{"formula": "Na2Zn2GeSn", "sg": "P-6m2, No. 187", "xc": "PBEsol+SOC", "V/N [Å³ per atom]": 20.4}
{"formula": "HfVF6", "sg": "I4/mmm, No. 139", "xc": "DFT (r2SCAN)", "V/N [Å³ per atom]": 16.6, "experiment": "HfVF6 (Fm-3m): volume = 16.25 Å³/atom (diffraction)"}
{"formula": "C11H24Cl6In2Te2", "sg": "P-1, No. 2", "xc": "HSE06+D3", "V/N [Å³ per atom]": 13.7}
{"formula": "Pt5SnSb", "sg": "P4/mmm, No. 123", "case": "at 6 GPa", "xc": "SevenNet-l3i5 (machine-learned potential)", "V/N [Å³ per atom]": 17.6}
{"formula": "Cd4Hf3SnO12", "sg": "P-1", "case": "-3% uniaxial strain along [001]", "xc": "PET-OMat-S (machine-learned potential)", "V/N [Å³ per atom]": 12.5}
{"formula": "Sr6Pt2Au", "sg": "P-31m, No. 162", "xc": "optB88-vdW", "V/N [Å³ per atom]": 38.0}
{"formula": "HfZr3Co4Pt4In4", "sg": "P-43m, No. 215", "case": "spins parallel", "xc": "mBEEF", "remark": "doubtful", "V/N [Å³ per atom]": 16.7}
{"formula": "Ni2B", "sg": "I4/mcm, No. 140", "case": "+1% uniaxial strain along [001]", "xc": "PET-OMAD-S (machine-learned potential)", "V/N [Å³ per atom]": 8.5, "experiment": "unstrained Ni2B (I4/mcm): volume = 8.82 Å³/atom (diffraction)"}
{"formula": "Fe5Si", "sg": "P-3m1", "case": "-0.5% biaxial strain in the (0001) plane", "xc": "PET-OMat-S (machine-learned potential)", "V/N [Å³ per atom]": 11.1}
{"formula": "CuCN", "sg": "P6mm, No. 183", "case": "+1.2% biaxial strain in the (11-20) plane", "xc": "DFT (PBEsol)", "V/N [Å³ per atom]": 15.1}
{"formula": "InAl4As4Sb", "sg": "I-4m2", "case": "+0.8% biaxial strain in the (001) plane", "xc": "GFN1-xTB (tight binding)", "V/N [Å³ per atom]": 23.2}
{"formula": "K2SI3Br3", "sg": "Fmm2", "case": "+2.4% biaxial strain in the (001) plane", "xc": "hybrid DFT (HSE06)", "V/N [Å³ per atom]": 36.6}
{"formula": "Cs2MoOCl5", "sg": "I4mm", "xc": "DFT (r2SCAN)", "V/N [Å³ per atom]": 30.2}
{"formula": "Ga4SnSe8", "sg": "R3m", "xc": "DFT (r2SCAN)", "V/N [Å³ per atom]": 23.8}
{"formula": "VO", "sg": "R-3m, No. 166", "case": "started as R-3m", "xc": "DFT (PBEsol)", "V/N [Å³ per atom]": 8.6, "experiment": "VO (Fm-3m): volume = 8.57 Å³/atom (diffraction)"}
{"formula": "Ti6NiIn", "sg": "Pm-3, No. 200", "case": "at 1.5 GPa", "xc": "DFT (PBEsol)", "V/N [Å³ per atom]": 15.7}
{"formula": "Li3NbS2Se2", "sg": "Cmm2", "case": "+1.6% biaxial strain in the (100) plane", "xc": "SOGGA", "V/N [Å³ per atom]": 28.6}
{"formula": "C2N2O6S2", "sg": "C2/c, No. 15", "case": "at 4.5 GPa", "xc": "r2SCAN+D3(BJ)", "V/N [Å³ per atom]": 10.8}
{"formula": "Ta3BC3", "sg": "Imm2, No. 44", "xc": "PET-OMat-S (machine-learned potential)", "V/N [Å³ per atom]": 10.7}
{"formula": "SrPdTe", "sg": "I41md, No. 109", "xc": "PBEsol0", "V/N [Å³ per atom]": 26.3}
{"formula": "GeSi11", "sg": "P31m, No. 157", "xc": "DFT (PBEsol)", "V/N [Å³ per atom]": 20.2}
{"formula": "Eu2SiN2O2", "sg": "P-3m1, No. 164", "xc": "DFT (r2SCAN)", "V/N [Å³ per atom]": 16.0}
{"formula": "CsGaCl3", "sg": "Pm-3m, No. 221", "case": "started as P1", "xc": "DFT (r2SCAN)", "V/N [Å³ per atom]": 27.2}
{"formula": "LiHfRh4Zn2", "sg": "P4/mmm, No. 123", "xc": "PET-MAD-S 1.6 (machine-learned potential)", "V/N [Å³ per atom]": 14.0}